Simulation summary

Q: What does HSE06 give for jacobsite (Fe2MnO4)?
A: The ε_s is 18.0.
In the lab, it shows a static permittivity of 9.3 (polycrystal, 298 K).

Task: estimate the HSE06 result for LiGdF4 (I41/a).
Answer: ε_s 8.1

Task: estimate the B3LYP result for triclinic Mo2K2O7 (P-1, triclinic).
Answer: ε_s 11.8
In experiments on it, the static permittivity is 9.8 (ceramic, 298 K, microwave frequency, 94.1% dense, cold sintered at 120 C).

Q: What does HSEsol give for monoclinic Ca2Mg5Si8O24H2 (C2/m, monoclinic)?
A: The ε_s is 6.5.
Experiment gives it a static permittivity of 7.6 (tremolite).

Task: estimate the revPBE result for CsCl-type CsI (Pm-3m, cubic).
Answer: ε_s 13.7
Experimentally, CsI (Pm-3m) has a static permittivity of 6.32 (4.2 K).

Task: estimate the r²SCAN+rVV10 result for montebrasite (LiAlPO5H).
Answer: ε_s 6.8

Q: What does r²SCAN0 give for double perovskite WZnBa2O6?
A: The ε_s is 30.4.
When WZnBa2O6 (Fm-3m) is measured, the static permittivity is 28.1 (ceramic, at 8 GHz, sintered at 1340 C).

Task: estimate the BLYP result for cubic BaZrO3 (Pm-3m).
Answer: ε_s 86.0
In experiments on it, the static permittivity is 40 (perovskite, ceramic).

Q: What does revPBE give for geikielite (TiMgO3) (R-3, rhombohedral)?
A: The ε_s is 21.1.
Experiment gives TiMgO3 (R-3) a static permittivity of 16.

Q: What does HSE06+D3 give for chalcopyrite CdSiAs2 (I-42d, tetragonal)?
A: The ε_s is 12.3.

Task: estimate the HSE06 result for hexagonal Cs2W3O12Te (P63, hexagonal).
Answer: ε_s 20.9

Q: What does BLYP give for rock-salt NaBr?
A: The ε_s is 8.4.
Experimentally, it has a static permittivity of 5.99 (NaCl structure).

Task: estimate the PBE+D3 result for Cr2CdS4 thiospinel (remark: D3 may have made this false).
Answer: ε_s 13.2
Measurements on Cr2CdS4 (Fd-3m) find a static permittivity of 9.79 (spinel, 300 K).

Q: What does r²SCANh give for chalcopyrite GaAgS2?
A: The ε_s is 8.6.
Experimentally, it has a static permittivity of 8.37 (chalcopyrite).

Task: estimate the PBE+U result for GdFeO3 (Pnma).
Answer: ε_s 32.3

Task: estimate the r²SCANh result for cubic SrN2O6 (Pa-3, cubic).
Answer: ε_s 5.6
Measurements on SrN2O6 (Pa-3) find a static permittivity of 5.33 (powder, 292 K, radio-frequency dielectric measurement).

Q: What does PBEsol give for monoclinic Mo3Bi2O12 (P21/c, monoclinic)?
A: The ε_s is 27.0.
Experiment gives Mo3Bi2O12 (P21/c) a static permittivity of 19 (ceramic, at microwave frequency).

Q: What does r²SCAN+D4, with HSE06's ε∞ give for siderite (FeCO3) (R-3c, rhombohedral)?
A: The ε_s is 7.8.
In experiments on it, the static permittivity is 6.78 (siderite, average value, mineral powder).

Task: estimate the PBE+U result for Ag2Mo2O7 (P-1) (remark: it relaxed far from the starting structure).
Answer: ε_s 15.0
Experiment gives it a static permittivity of 13.3 (ceramic, microwave frequency, sintered at 460 °C).

Q: What does PBE give for spinel Cr2CdO4 (Fd-3m, cubic)?
A: The ε_s is 12.1.

Q: What does BLYP give for chalcopyrite ZnSiAs2 (I-42d)?
A: The ε_s is 16.7.

Task: estimate the HSE06+D3 result for CdCl2-type CoCl2 (R-3m) (remark: D3 may have made this false).
Answer: ε_s 5.4

Q: What does r2SCAN give for rock-salt RbI?
A: The ε_s is 4.8.
Experimentally, it has a static permittivity of 5 (at 2 MHz).

Task: estimate the r²SCAN+D3 result for fluorite CdF2.
Answer: ε_s 7.7
Measurements on CdF2 (Fm-3m) find a static permittivity of 8.33 (300 K, at 0.1-10 MHz).